Computed values

tetragonal ReCu2Zn in P4/mmm | MACE-MPA-0 (machine-learned potential) | cell volume per atom 13 Å3/atom
defect chalcopyrite cadmium thioaluminate | HSE06@PBE | theoretical direct gap Eg,dir 3.911 eV; vs experiment: band gap = 3.82 eV (single crystal, 295 K, transmittance and reflectance)
tetragonal Ni2Al3 in I4/mmm | rMS-RPBEl | cell volume per atom 13 Å3/atom
CsIO3 in R3m, -1.6% biaxial strain in the (0001) plane | r²SCAN | E_strain 2.287 meV atom⁻¹ | average in-plane stress (tensile positive) -0.963 GPa
hexagonal Cr4Al2SiC in P-6m2 | MACE-MPA-0 (machine-learned potential) | cell volume per atom 12 Å3/atom
monoclinic ordered CuSn1.5Ge0.5Te3 in C2/m | PET-OMAD-S (machine-learned potential) | formation enthalpy -0.1 eV per atom
rhombohedral CoAgAu5 in R3m, spins ferromagnetic | r²SCAN | formation enthalpy 0.1 eV per atom
rhombohedral Cd2CrAl3O8 in R-3m, +3.38% shear strain between [11-20] and [0001] | PBEsol+U | magnetization M 0.2 μ_B/atom
rhombohedral MnCo2Al4 in R-3m | GGA-PBEsol | crystallographic density Dx 5.102 g/cm^3 | average distance from each atom to its closest neighbor 2.416 Å | lattice parameter a 4.053 Å | lattice constant c 19.27 Å | average distance from the Co site to its 11 nearest neighbors 2.550 Å
monoclinic C10H24P2O4 in C2/m | DFT-LDA (remark: doubtful) | electron effective mass 2.28 m0
tetragonal Ag3BiGa2Se6 in I-4 | PET-MAD-S 1.6 (machine-learned potential) | cell volume per atom 27 Å3/atom
InTe2 in P-3m1, -1% biaxial strain in the (10-10) plane | DFT-LDA | density of states N(E) averaged over approximately EF ± 0.2 eV 0.517 states/eV per atom | average Fermi velocity 8.414 10⁵ m/s | E_strain 1.276 meV atom⁻¹ | average in-plane stress (tensile positive) -0.716 GPa